Calculated properties

## tetragonal strontium palladium tin phosphide SrPd2SnP (I4mm)
r2SCAN+SOC results
E_f: -0.80 eV atom⁻¹

## trigonal Cd5HgS3Se3 (P3m1)
WC results
minimum optical phonon frequency ω_min at the Γ point (imaginary modes negative): 18.93 cm-1

## monoclinic vanadium fluoride VF5 (Cc), at 1.5 GPa
r2SCAN+D3(BJ) results
unit-cell edge length c: 7.506 angstrom
ρ: 3.181 g cm⁻³
avg. NN distance rNN: 1.719 angstrom
longest F–neighbour distance in the first coordination sphere: 1.733 angstrom

## tetragonal AsHgLaO (P4/nmm)
SevenNet-0 (machine-learned potential) results
volume: 22.0 Å^3/atom

## tetragonal yttrium tantalum oxide YTaO4 (I41/amd)
DFT-PBEsol results
E_f: -3.22 eV atom⁻¹
observed: YTaO4 (M' monoclinic, P2/c): formation enthalpy = -3.571 eV/atom (powder, 298 K, oxide melt solution calorimetry with literature oxide enthalpies)

## monoclinic F2H4P2Sn (C2/m), -3% biaxial strain in the (001) plane, other dimensions held
DFT (LDA) results
E_strained − E_unstrained: 9.279 meV atom⁻¹
average in-plane normal stress (+ tensile, − compressive): -3.772 GPa

## Ba2HFCl2 (P-4m2)
HSE12 results
volume: 23.3 Å^3/atom

## tetragonal Au2BrI (P42cm)
DFT-r2SCAN results
theoretical smallest valence-to-conduction band gap at the same k-point: 1.855 eV